Li2GeMoN4 [I-4, tetragonal], +2% biaxial strain in the (001) plane, other dimensions held / DD-RSH-CAM / calculated energy gap 3.4 eV
CdInAlSe3Te [P1, triclinic], +1.2% uniaxial strain along [100] / PET-OMat-S (machine-learned potential) / average volume per atom 30 A^3/atom
SrRuIrAs2 [I-4m2, tetragonal], on the lattice of BaRuIrAs2 / DFT-LDA / average DOS within approximately ±0.2 eV of the Fermi level 0.404 states/eV per atom
B3 beryllium selenide, at 20 GPa / PBEsol+D3(BJ) (remark: without LO-TO splitting) / highest optical phonon frequency at Γ 662 cm⁻¹; vs lab value: BeSe (F-43m): highest zone-centre phonon 501 cm⁻¹ (film, Raman scattering)
Zr4PdAu [I422, tetragonal] / r²SCAN / ΔE_f -0.5 eV/atom
Ti2WZn [Fm-3m, cubic] / PET-OMat-S (machine-learned potential) / stiffness matrix element C44 47.42 GPa / ν (Hill average) 0.373 / polycrystalline longitudinal sound velocity 4.641 km/s / polycrystalline shear wave velocity 2.090 km/s / θ_D from elastic constants 279.7 K
Ga3AlN4 [Cm] / HSE / average volume per atom 12 A^3/atom
Rb2TeSOF4 [Cm, monoclinic] / r²SCAN (remark: without LO-TO splitting) / highest optical phonon frequency at Γ 812 cm⁻¹